Simulation summary

## tetragonal Ba₂AgCu (space group P4/mmm)
r²SCAN+D3(BJ) results
volume: 31.4 Å³ per atom

## orthorhombic K₂PtSe₂ (space group Immm), in the K₂PtS₂ lattice
PBEsol results
frequency of the lowest Γ-point optical mode (negative values denote imaginary frequencies): 57.94 1/cm
average ε_∞: 6.589
long-wavelength refractive index n_∞ averaged over polarisation directions: 2.567

## Cu3Sn4 (space group C2/m)
r2SCAN results
average DOS within approximately ±0.2 eV of the Fermi level: 0.363 states/eV per atom
polycrystalline shear modulus in the Voigt-Reuss-Hill approximation: 27.52 GPa
E_Hill: 74.16 GPa
Poisson's ratio (Voigt–Reuss–Hill average): 0.347
isotropic aggregate V_P: 3.862 km s⁻¹
v_t (polycrystal): 1.869 km s⁻¹

## orthorhombic MgZnGeO₄ (space group Imma)
PBEsol results
bulk modulus: 164 GPa

## zircon-type scandium orthovanadate (space group I4₁/amd), under an applied pressure of 4 GPa
PBEsol results
remark: without LO-TO splitting
top zone-centre optical mode: 945 1/cm
measured: ScVO4 (I41/amd) at ambient pressure: highest zone-centre phonon 914.2 cm⁻¹ (powder, Raman)

## rhombohedral ZrSn₃S₅Se₃ (space group R3m)
MACE-MPA-0 (machine-learned potential) results
frequency of the lowest Γ-point optical mode (negative values denote imaginary frequencies): 49.35 1/cm

## WV2C2Si (space group P63/mmc)
PET-OMat-S (machine-learned potential) results
remark: without LO-TO splitting
top zone-centre optical mode: 632 1/cm

## orthorhombic La₂Zn₂Sn (space group Immm)
PBEsol results
isotropic aggregate V_P: 3.638 km s⁻¹
v_t (polycrystal): 1.862 km s⁻¹
Debye temperature from elastic constants: 213.9 K

## tetragonal Zr₂AuAg (space group I4/mmm)
HSE12 results
average DOS within approximately ±0.2 eV of the Fermi level: 0.847 states/eV per atom
mean Fermi velocity ⟨v_F⟩: 5.787 10⁵ m/s

## trigonal InGa₂Al₃Sb₆ (space group P3m1), biaxially strained by +2% in the (112̄0) plane
LDA results
energy relative to the unstrained structure: 7.583 meV/atom
half-trace of the in-plane stress tensor (compression negative): 2.015 GPa

## Zn4SeS3Br4 (space group P1)
PBEsol results
calculated band-gap energy: 1.91 eV

## Al2Te5 (space group I4/m)
r2SCAN results
remark: without LO-TO splitting
top zone-centre optical mode: 348 1/cm

## AgGaTe2 (space group R3m)
vdW-DF-cx results
frequency of the lowest Γ-point optical mode (negative values denote imaginary frequencies): 32.02 1/cm

## hexagonal SrMgZn₄ (space group P6/mmm)
HSE06 results
calculated band-gap energy: 0.00 eV

## WZ indium monophosphide, +1.5% [11̄00] uniaxial strain, lateral dimensions fixed
r2SCAN results
energy relative to the unstrained structure: 2.109 meV/atom
stress along the uniaxial loading direction (positive for tension): 1.745 GPa

## orthorhombic MgCd₃Se₂Te₂ (space group Cmm2)
PBEsol results
remark: without LO-TO splitting
top zone-centre optical mode: 269 1/cm

## TaRhNiMn (space group I-4m2)
r²SCAN+rVV10 results
remark: not the ground state
heat of formation: -0.36 eV/atom

## tetragonal LaRuSi (space group P4/nmm)
HSE06 results
average DOS within approximately ±0.4 eV of the Fermi level: 0.549 states/eV per atom
maximum zone-centre phonon frequency ω_max of the modelled cell: 362.2 1/cm

## monoclinic Ba₂HgS₂Br₂ (space group C2/m)
HISS+SOC results
Debye temperature from elastic constants: 99.95 K

## tetragonal Ba₃MgN₂O (space group P4/mmm)
SevenNet-0 (machine-learned potential) results
volume: 23.6 Å³ per atom

## tetragonal HfAu₂ (space group I4/mmm)
r2SCAN results
unit-cell parameter a: 3.554 Å
unit-cell edge length c: 8.714 Å
density: 17.27 g/cm³
mean nearest-neighbor separation: 2.897 Å
measured: a = 3.52 Å (MoSi2 type)

## monoclinic SnGe₂SiO₈ (space group C2/m)
PBEsol results
conduction-band effective mass: 0.26 m0

## orthorhombic Be₂TeO (space group Cmmm)
TM results
strong-absorption onset (α = 10 μm⁻¹): 3.270 eV
optical reflectance for 589 nm light: 21.42 %
index of refraction n for 589 nm light: 2.722
imaginary part of the refractive index at 589 nm: 0.047
index of refraction n for 193 nm light: 2.353
imaginary part of the refractive index at 193 nm: 2.037

## cubic Li₂TiF₆ (lithium hexafluorotitanate) (space group Fm3̄m)
LDA results
remark: doubtful
direction-averaged hole mass m_h (harmonic mean): 2.853 m0

## rhombohedral Ga₅Al₂SbAs₆ (space group R3m), +3% [112̄0] uniaxial strain, lateral dimensions fixed
HISS+SOC results
calculated direct band gap: 0.580 eV
energy relative to the unstrained structure: 9.550 meV/atom
stress along the uniaxial loading direction (positive for tension): 4.254 GPa

## rhombohedral SrPdF₆ (space group R3̄m)
PBEsol results
average ε_∞: 3.118
long-wavelength refractive index n_∞ averaged over polarisation directions: 1.766
extraordinary minus ordinary refractive index: 0.144

## rhombohedral Zr₂Nb₅ (space group R3̄m)
r²SCAN+rVV10 results
calculated band-gap energy: 0.00 eV

## rhombohedral Ga₄BP₄Sb (space group R3m), under an applied pressure of 3 GPa
PBEsol results
volume: 19.1 Å³ per atom

## monoclinic Ca₃Al₂GaSi₂TaO₁₄ (space group C2)
r²SCAN+rVV10 results
remark: doubtful: it includes the strain energy of another functional's geometry
heat of formation: -3.25 eV/atom

## tetragonal Rb₂CaMgAs₂ (space group P4̄m2)
DD-r²SCANH results
calculated band-gap energy: 2.39 eV

## tetragonal ZrTiGe (space group I4/mmm)
PBEsol results
volume: 17.6 Å³ per atom

## rock-salt ScS (space group Fm-3m), +3.6% uniaxial strain along [110], other dimensions held
HSE06 results
frequency of the lowest Γ-point optical mode (negative values denote imaginary frequencies): 290.3 1/cm